Calculated properties

## Cd4MgS5 (#119)
PBEsol results
mean electron mass: 0.15 electron masses

## Ti4AuZn3 (#123)
SCAN+rVV10 results
density of states within about 0.2 eV of the Fermi level: 1.075 states/eV per atom

## lithium hexafluoromolybdate(IV) (Li2MoF6) (#149)
PBEsol+SOC results
net moment: 0.22 μB per atom

## Ta2As2P (Cm)
AM05 results
remark: doubtful: it includes the strain energy of another functional's geometry
energy of formation: -0.45 eV per atom

## Rb4KI5 (#71)
PBEsol results
mean electron mass: 0.32 electron masses

## C20H10Cl8O4 (#2)
TASK results
hole mass (harmonic mean over directions): 2.681 m_e

## Ag2NiGeSe4 (#82), magnetic moments reversed on every other (001) plane
PBEsol results
volume: 23.0 Å³ per atom

## Sc3Ag2In (#123)
PET-OMat-S (machine-learned potential) results
energy of formation: -0.34 eV per atom

## La2Ti2SiO9 (#12)
HSE06 results
computed smallest direct gap: 4.265 eV

## YVIr2Sb2 (#31)
r2SCAN results
remark: doubtful
hole mass (harmonic mean over directions): 0.735 m_e

## Pt3Ag (#25)
r2SCAN results
volume: 15.7 Å³ per atom
measured: Pt3Ag (Pm-3m): volume 14.83 Å³/atom (diffraction)

## Pt2AgCu4 (#160)
EAM (force field) results
elastic constant C44: 32.99 GPa
Poisson's ratio (Hill average): 0.371
longitudinal speed of sound in a polycrystal: 3.797 km/s
transverse speed of sound in a polycrystal: 1.718 km/s
elastic Debye temperature: 243.7 K

## Ti3Ru2Mg3 (#189)
PBEsol results
density of states within about 0.2 eV of the Fermi level: 0.874 states/eV per atom

## Mn13Fe3 (Amm2), -2.4% biaxial strain in the (100) plane
PBEsol results
remark: doubtful
longest distance from Mn to its first shell of neighbours: 2.543 Å
strain normal to the (100) plane: 2.660 %

## USbAsO6, two-dimensional crystal, ε_biax = +1% in plane
r2SCAN results
energy relative to the unstrained cell: 1.150 meV/atom
mean in-plane stress, positive in tension: 0.645 N/m

## KOsO3 (Pm-3m)
LAK results
energy of formation: -1.45 eV per atom

## CoCu3 (#129)
LDA results
Poisson's ratio (Hill average): 0.332
longitudinal speed of sound in a polycrystal: 5.585 km/s
transverse speed of sound in a polycrystal: 2.802 km/s
elastic Debye temperature: 425.1 K

## Ga2AlSb2P (#44)
PBEsol results
remark: doubtful
static permittivity: 15.8

## gamma-indium(II) selenide (#160)
rev-vdW-DF2 results
volume: 29.9 Å³ per atom

## zirconium monosulfide (ZrS) (#129), uniaxial strain ∥ [100]: +1%
LDA results
density of states within about 0.2 eV of the Fermi level: 0.709 states/eV per atom
mean Fermi velocity: 4.544 10⁵ m/s

## Ge2H6O2S (#63), uniaxial strain ∥ [010]: -1.5%
GW (G0W0 from HSE06) results
computed band gap: 5.65 eV

## Re4Fe2PtNi3 (P4mm)
MACE-MPA-0 (machine-learned potential) results
remark: without LO-TO splitting
top optical phonon: 229 cm⁻¹

## NbAs (I41md), -0.75% uniaxial strain along [110]
r2SCAN results
mean transverse strain: 0.175 %

## tetramanganese nitride (Mn4N) (#221)
BLYP results
remark: doubtful
net moment: 0.30 μB per atom
measured: saturation moment per atom 0.24 μB (net moment per unit cell of Mn4N)

## HfTi2VO8 (#21), biaxial ε∥ = +0.8%, (100) plane
HSE06 results
net moment: 0.08 μB per atom

## SrPdFeAs2 (F222), +1.6% uniaxial strain along [001]
PET-OMat-S (machine-learned potential) results
volume: 20.2 Å³ per atom

## Lu2ScInN (#123)
LDA results
computed band gap: 0.00 eV

## CdGa2SiO6 (#187)
LDA results
computed band gap: 0.00 eV

## Zn5CdB2P2O14 (P1)
HSE06 results
mean electron mass: 0.45 electron masses

## NaLiCrO4 (#82)
PET-OMat-S (machine-learned potential) results
remark: without LO-TO splitting
top optical phonon: 884 cm⁻¹

## TlGaSSe (P3m1), +2.25% uniaxial strain along [1-100], other dimensions held
HSE06+D3 results
mean distance to the nearest neighbour: 2.523 Å
shortest distance from Se to its first shell of neighbours: 2.656 Å
longest distance from Se to its first shell of neighbours: 2.663 Å

## Ga6AlP6As (R3m), at 4 GPa
HSE06 results
lattice constant a: 3.831 Å
lattice constant c: 65.70 Å
density: 4.211 g/cm³
mean distance to the nearest neighbour: 2.339 Å
shortest distance from P to its first shell of neighbours: 2.330 Å
longest distance from P to its first shell of neighbours: 2.343 Å